tetragonal WSi2 in I4/mmm
functional: rVV10
elastic stiffness coefficient c33: 516 GPa
elastic stiffness coefficient c44: 194 GPa
elastic stiffness coefficient c66: 199 GPa
experiment: C33 552.3 GPa, C44 211.6 GPa, C66 217.5 GPa

chalcopyrite CdSnAs2 in I-42d
functional: revPBE+D3
elastic stiffness coefficient c33: 70.7 GPa
elastic stiffness coefficient c44: 31.2 GPa
elastic stiffness coefficient c66: 30.3 GPa

Cr in Im-3m
functional: LAK
elastic stiffness coefficient c33: 348 GPa
elastic stiffness coefficient c44: 127 GPa
elastic stiffness coefficient c66: 127 GPa
experiment: C44 101 GPa (single crystal)

delta-MoN in P6_3mc
functional: r²SCAN
elastic stiffness coefficient c33: 752 GPa
elastic stiffness coefficient c44: 253 GPa
elastic stiffness coefficient c66: 150 GPa

NaMnF3 in Pnma
functional: LDA
elastic stiffness coefficient c33: 103 GPa
elastic stiffness coefficient c44: 20.3 GPa
elastic stiffness coefficient c66: 27.8 GPa

Ta4AlC3 in P6_3/mmc
functional: revTPSS
elastic stiffness coefficient c33: 437 GPa
elastic stiffness coefficient c44: 153 GPa
elastic stiffness coefficient c66: 170 GPa

ZrSiO4 in I41/amd
functional: revTPSS
elastic stiffness coefficient c33: 461 GPa
elastic stiffness coefficient c44: 104 GPa
elastic stiffness coefficient c66: 44.7 GPa
experiment: C33 490 GPa (zircon, single crystal, set iii of three), C44 113.6 GPa (ultrasonic pulse superposition and phase comparison), C66 48.5 GPa (zircon)

B1 RbF
functional: HSE06+D3
elastic stiffness coefficient c33: 70.6 GPa
elastic stiffness coefficient c44: 9.6 GPa
elastic stiffness coefficient c66: 9.6 GPa
experiment: C44 9.3 GPa (295 K)

monoclinic LaPO4
functional: revPBE+D3
elastic stiffness coefficient c33: 172 GPa
elastic stiffness coefficient c44: 45.1 GPa
elastic stiffness coefficient c66: 44.0 GPa

ZnTe in F-43m
functional: OFR2
elastic stiffness coefficient c33: 70.0 GPa
elastic stiffness coefficient c44: 33.1 GPa
elastic stiffness coefficient c66: 33.1 GPa
experiment: C44 31.15 GPa (cubic, single crystal, 298 K)

hexagonal Fe2P
functional: AM05
elastic stiffness coefficient c33: 401 GPa
elastic stiffness coefficient c44: 152 GPa
elastic stiffness coefficient c66: 102 GPa

beta-AgI in P63mc
functional: r2SCAN0
elastic stiffness coefficient c33: 39.3 GPa
elastic stiffness coefficient c44: 4.4 GPa
elastic stiffness coefficient c66: 4.7 GPa
experiment: C33 35.4 GPa (wurtzite, 298 K), C44 3.7 GPa (wurtzite, 298 K), C66 3.99 GPa (wurtzite, 298 K)

AuIn2 in Fm-3m
functional: rev-vdW-DF2
elastic stiffness coefficient c33: 80.5 GPa
elastic stiffness coefficient c44: 18.8 GPa
elastic stiffness coefficient c66: 18.8 GPa

Sr(NO3)2 in Pa-3
functional: optB86b-vdW
elastic stiffness coefficient c33: 47.7 GPa
elastic stiffness coefficient c44: 19.9 GPa
elastic stiffness coefficient c66: 19.9 GPa
experiment: C44 14.6 GPa (single crystal, 293 K, ultrasonic)

LaB6 in Pm-3m
functional: r2SCANh
elastic stiffness coefficient c33: 497 GPa
elastic stiffness coefficient c44: 95.7 GPa
elastic stiffness coefficient c66: 95.7 GPa
experiment: C44 84 GPa (single crystal, 200 K, ultrasonic)

α-GaAsO4
functional: PBE+D3
elastic stiffness coefficient c33: 95.4 GPa
elastic stiffness coefficient c44: 26.9 GPa
elastic stiffness coefficient c66: 15.8 GPa
experiment: C33 103.5 GPa (single crystal, Brillouin spectroscopy), C44 30.7 GPa (single crystal, Brillouin spectroscopy), C66 19.1 GPa (by Brillouin spectroscopy, on a single crystal)